First-principles data

With DFT (r2SCAN), we obtain for V<sub>2</sub>FeSi<sub>2</sub> [C2/m, #12] a mean atomic volume of 12.8 Å3/atom.
With r2SCAN+rVV10, we obtain for Mg<sub>7</sub>Bi<sub>5</sub> [C2/m, #12] a mean atomic volume of 28.2 Å3/atom.
Calculations on Ni<sub>15</sub>AlSb<sub>4</sub> [P4/mmm, #123] with DFT (r2SCAN) yield a mean atomic volume of 12.2 Å3/atom.
Calculations on NaLi<sub>2</sub>CuBr<sub>4</sub> [I-42m, #121] with r2SCAN+rVV10 yield a mean atomic volume of 25.9 Å3/atom.
Calculations on C<sub>14</sub>H<sub>8</sub>Br<sub>2</sub> [C2/c, #15] with r2SCAN+rVV10 yield a mean atomic volume of 11.0 Å3/atom. Measurements on C14H8Br2 (C2/c) find a volume of 11.50 Å³/atom (223 K, diffraction).
With r2SCAN+rVV10, we obtain for RbIn3Br4 [Cmmm] a mean atomic volume of 36.5 Å3/atom.
With r2SCAN+U, we obtain for Sr<sub>4</sub>Ti<sub>3</sub>VO<sub>12</sub> [I4/mmm, #139] a mean atomic volume of 11.8 Å3/atom.
Calculations on La<sub>4</sub>AgTe<sub>2</sub>Se [P2/m, #10] with r2SCAN+rVV10 yield a mean atomic volume of 31.6 Å3/atom.
With DFT (r2SCAN), we obtain for AgIn<sub>5</sub>Ga<sub>4</sub> [P4/mmm, #123] a mean atomic volume of 21.8 Å3/atom.
With r2SCAN+U, we obtain for PbCuP<sub>2</sub>O<sub>7</sub> [P2<sub>1</sub>/c, #14] a mean atomic volume of 12.7 Å3/atom.
With DFT (r2SCAN), we obtain for Mg11Ir2 [I-43m] a mean atomic volume of 19.1 Å3/atom.
Calculations on La<sub>2</sub>NiGa [P2<sub>1</sub>/m, #11] with DFT (r2SCAN) yield a mean atomic volume of 25.0 Å3/atom.
Calculations on AgTaNbS<sub>4</sub> [P3m1, #156] with r2SCAN+rVV10 yield a mean atomic volume of 18.7 Å3/atom.
Calculations on VCrPt2 [P4/mmm] with DFT (r2SCAN) yield a mean atomic volume of 14.3 Å3/atom.
Calculations on TaRhPt<sub>3</sub> [C2/c, #15] with DFT (r2SCAN) yield a mean atomic volume of 15.2 Å3/atom.
With DFT (r2SCAN), we obtain for LaNiPdGa [P-3m1] a mean atomic volume of 19.5 Å3/atom.
Calculations on Ti<sub>2</sub>CuZn [P4/mmm, #123] with DFT (r2SCAN) yield a mean atomic volume of 14.8 Å3/atom.
Calculations on BiRh2Te2 [P63/mmc] with r2SCAN+rVV10 yield a mean atomic volume of 22.9 Å3/atom.
With r2SCAN+rVV10, we obtain for K6HgS4 [P63mc] a mean atomic volume of 29.6 Å3/atom. As measured, it has a volume of 29.95 Å³/atom (diffraction).
With DFT (r2SCAN), we obtain for RuRhPt<sub>2</sub> [I-4m2, #119] a mean atomic volume of 14.4 Å3/atom.
With DFT (r2SCAN), we obtain for K<sub>2</sub>CdSn [Cmcm, #63] a mean atomic volume of 37.8 Å3/atom.
Calculations on Er2Re3Si5 [P4/mnc] with DFT (r2SCAN) yield a mean atomic volume of 16.3 Å3/atom.
With r2SCAN+rVV10, we obtain for Na<sub>3</sub>TlPa<sub>2</sub>Se<sub>6</sub> [C2/m, #12] a mean atomic volume of 27.5 Å3/atom.
Calculations on C<sub>8</sub>H<sub>14</sub>N<sub>4</sub>NiO<sub>8</sub> [C2/c, #15] with r2SCAN+rVV10 yield a mean atomic volume of 8.0 Å3/atom.